First-principles data

Crystal & Space group & Case & Theory & Remark & Result & experimental value \\
\hline
orthorhombic MgCu2O3 & Pmmn & (010) surface, 4.7 Å thick film & DFT-r2SCAN & - & work function φ 5.79 eV & - \\
hexagonal Zr3Ir2AuAl3 & P-62m & - & DFT-r2SCAN & - & average DOS within approximately ±0.2 eV of the Fermi level 0.273 states/eV per atom & - \\
W3Rh5 & Amm2 & neutral W vacancy (site 3 of 3), 32-atom cell & mBEEF & - & average DOS within approximately ±0.4 eV of the Fermi level 0.756 states/eV per atom & - \\
Cs2Hg3Sn2S8 & P-1 & Al substituting for Hg (3-fold site), 1 in 6 & MS1 & doubtful: it includes the strain energy of another functional's geometry & ΔE_sub -1.72 eV & - \\
Bi2Ge3O9 & P63/m & Fe substituting for Ge, 1 in 6 & DFT-HSE06 & doubtful: two programs disagree under PBEsol & ΔE_sub 2.31 eV & - \\
hexagonal Zr3Pt2AuAl3 & P-62m & - & DFT-HSE06 & - & theoretical band-gap energy 0.00 eV & - \\
orthorhombic distrontium stannate & Pbam & - & evGW@r2SCAN & - & theoretical maximum bandgap in the neighbourhood of the Fermi energy 4.705 eV; theoretical occupied-unoccupied gap 4.705 eV & Sr2SnO4 (Cmce): optical gap = 4.6 eV (roughly, at an unstated temperature, by optical absorption) \\
monoclinic Hf6C3N2O & C2/m & (100) surface, 13.7 Å thick film & DFT (LDA) & doubtful: it includes the strain energy of another functional's geometry & surface energy per unit area 2.31 J m⁻² & - \\
monoclinic Mo2Si3C5 & Cm & neutral hydrogen interstitial defect, 30-atom supercell & DFT-PBEsol & doubtful: the average over energy may be far from the value at the Fermi level itself, and can even change the other way & average DOS within approximately ±0.4 eV of the Fermi level 0.371 states/eV per atom & - \\
IrGe4 & P3121 & Zn substituting for Ge (site 2 of 3), 1 in 24 & r2SCAN+rVV10 & - & ΔE_sub 0.55 eV & - \\
cubic Zr6AgIn & Pm-3 & gallium-for-indium substitution, sublattice concentration 1/4 & DFT-r2SCAN & - & a 5.571 angstrom; average nearest-neighbor distance at the 12-coordinate dopant site 3.079 angstrom; volumetric strain based on volume per atom -0.968 % & - \\
monoclinic RbKLiAs & P2_1/m & - & vdW-DF & doubtful & harmonic average of the effective mass of holes over crystal directions 3.951 m_e & - \\